Calculated properties

Task: estimate the GFN1-xTB (tight binding) result for hcp Ru.
Answer: volume 14.1 Å^3/atom
When it is measured, the volume is 13.55 Å³/atom (diffraction).